First-principles data

RhZnAl [I4mm] was studied in DFT-r2SCAN, where its largest local moment equals 0.29 μB, its volume magnetization μ_0M equals 0.09 T, its abs(P(E_F)) equals 13 % and its lowest energy among non-FM spin configurations, referenced to FM equals 10 meV per magnetic atom.
Within r2SCAN+U, potassium chromite (KCrO₂) [R3̄m] is found to have a largest local moment of 2.47 μB, a volume magnetization μ_0M of 0.00 T and a lowest energy among non-FM spin configurations, referenced to FM of -3 meV per magnetic atom.
iron dioxide (FeO₂) [Ima2] was studied in DFT-r2SCAN, where its largest local moment equals 2.74 μB, its volume magnetization μ_0M equals 0.00 T and its lowest energy among non-FM spin configurations, referenced to FM equals -157 meV per magnetic atom.
ZrTi₄Tc₃ [P4/mmm] was studied in DFT-r2SCAN (remark: the magnetic order is undecided), where its largest local moment equals 0.49 μB, its volume magnetization μ_0M equals 0.20 T, its abs(P(E_F)) equals 17 % and its lowest energy among non-FM spin configurations, referenced to FM equals 3 meV per magnetic atom.
Sr₂Hg [Pnma] was studied in DFT-r2SCAN (remark: the magnetic order is undecided), where its largest local moment equals 0.06 μB, its volume magnetization μ_0M equals 0.03 T, its abs(P(E_F)) equals 13 % and its lowest energy among non-FM spin configurations, referenced to FM equals 3 meV per magnetic atom.
Within DFT-r2SCAN, SrZrN2 [P4/mmm] (remark: the magnetic order is undecided) is found to have a largest local moment of 0.34 μB, a volume magnetization μ_0M of 0.12 T, an abs(P(E_F)) of 63 % and a lowest energy among non-FM spin configurations, referenced to FM of 2 meV per magnetic atom.
LuCo₄In [F4̄3m] was studied in DFT-r2SCAN, where its largest local moment equals 1.83 μB, its volume magnetization μ_0M equals 0.87 T, its abs(P(E_F)) equals 57 % and its lowest energy among non-FM spin configurations, referenced to FM equals 43 meV per magnetic atom. In experiments on it, the saturation moment per atom is 0.5717 μB (single crystal, 5 K, SQUID magnetometry).
Within DFT-r2SCAN, tetragonal Fe2B [I4/mcm] is found to have a largest local moment of 2.45 μB, a volume magnetization μ_0M of 1.97 T, an abs(P(E_F)) of 58 % and a lowest energy among non-FM spin configurations, referenced to FM of 164 meV per magnetic atom. Measurements on it find an ordered moment of 1.9 μB (tetragonal CuAl2-type, for Fe) and a saturation magnetisation of 1.596 T (tetragonal, 293 K).